With rev-vdW-DF2, we obtain for ordered Sn0.25Ge0.75Se in Pm a harmonic mean of the directional hole effective masses of 0.354 m₀. Calculations on InGa2AlO6 in R3 with LDA (remark: doubtful) yield a harmonic mean of the directional hole effective masses of 1.488 m₀. With PBE, we obtain for wurtzite InP a harmonic mean of the directional hole effective masses of 0.127 m₀. When InP (P63mc) is measured, the hole mass is 0.25 m_e (nanostructure, in the basal plane, magneto-photoluminescence up to 29 T). With optB88-vdW, we obtain for α-Ga2O3 (+1.5% equibiaxial strain in (0001)) a harmonic mean of the directional hole effective masses of 1.522 m₀. Calculations on cubic BaTiO3 with PBE (remark: doubtful) yield a harmonic mean of the directional hole effective masses of 1.204 m₀. Calculations on WSTe in Cm (-2.4% uniaxial strain along [100], other dimensions held) with LDA yield a harmonic mean of the directional hole effective masses of 0.914 m₀. Calculations on NaBiS2 in R-3m (-1.6% equibiaxial strain in (0001)) with LDA yield a harmonic mean of the directional hole effective masses of 1.121 m₀, a strain energy E_s of 3.795 meV per atom and a mean in-plane stress (negative in compression) of -1.687 GPa. With SCAN, we obtain for SbBiSe2Te in R3m (remark: doubtful: the gap is so narrow that the bands may be inverted) a harmonic mean of the directional hole effective masses of 0.116 m₀. With optB88-vdW, we obtain for SiO2 in Pna21 (remark: doubtful) a harmonic mean of the directional hole effective masses of 2.342 m₀. Calculations on HfGeO4 in I41/a with PBE (remark: doubtful) yield a harmonic mean of the directional hole effective masses of 1.376 m₀. Calculations on YH2F in P4/mmm with PBE (remark: doubtful) yield a harmonic mean of the directional hole effective masses of 0.716 m₀. Calculations on Sr3HfZr2O9 in Cmmm with r²SCAN (remark: doubtful) yield a harmonic mean of the directional hole effective masses of 1.267 m₀. Calculations on TlAlPAs in R3m with PBEsol+D3 yield a harmonic mean of the directional hole effective masses of 0.076 m₀, a Hill shear modulus of 30.72 GPa, a VRH-averaged elastic modulus E of 79.58 GPa, a C11 of 114.9 GPa and a C12 of 45.14 GPa. With GLLB-SC, we obtain for a sheet of ZrSSe (-0.8% biaxial strain in its plane) a harmonic mean of the directional hole effective masses of 0.247 m₀. Calculations on LaYHf2O7 in Imma (-0.5% equibiaxial strain in (100)) with PBEsol (remark: doubtful) yield a harmonic mean of the directional hole effective masses of 0.750 m₀. With LDA, we obtain for CdZnSeTe in P3m1 (+1.5% biaxial strain in the (11-20) plane) a harmonic mean of the directional hole effective masses of 0.168 m₀, a strain energy E_s of 3.339 meV per atom and a mean in-plane stress (negative in compression) of 1.298 GPa. Calculations on ordered CdS0.5Se0.5 in P3m1 (+1.6% equibiaxial strain in (10-10)) with LDA (remark: doubtful: the gap is so narrow that the bands may be inverted) yield a harmonic mean of the directional hole effective masses of 0.146 m₀. With r²SCAN, we obtain for a sheet of BaGeO2 (on the lattice of PbGeO2) a harmonic mean of the directional hole effective masses of 1.916 m₀. Calculations on TaNbO5 in P2/m (-1.5% equibiaxial strain in (001)) with PBEsol yield a harmonic mean of the directional hole effective masses of 1.993 m₀, a strain energy E_s of 5.096 meV per atom and a mean in-plane stress (negative in compression) of -3.441 GPa. Calculations on LaYAl2O6 in I-42m with r²SCAN (remark: doubtful) yield a harmonic mean of the directional hole effective masses of 1.169 m₀. With PBE, we obtain for alpha-Si3N4 (+1% biaxial strain in (0001), no Poisson relaxation) (remark: doubtful) a harmonic mean of the directional hole effective masses of 1.394 m₀ and a strain energy E_s of 3.383 meV per atom. Calculations on calcite CaCO3 in R-3c (+0.8% equibiaxial strain in (0001)) with r²SCAN yield a harmonic mean of the directional hole effective masses of 2.716 m₀, a strain energy E_s of 0.578 meV per atom and a mean in-plane stress (negative in compression) of 1.130 GPa. With WC, we obtain for Cd3SeTe2 in Imm2 (+1.5% biaxial strain in (010), no Poisson relaxation) a harmonic mean of the directional hole effective masses of 0.136 m₀, a strain energy E_s of 4.678 meV per atom and a mean in-plane stress (negative in compression) of 1.459 GPa. With GLLB-SC, we obtain for ZrSi5C6 in P3m1 a harmonic mean of the directional hole effective masses of 0.424 m₀.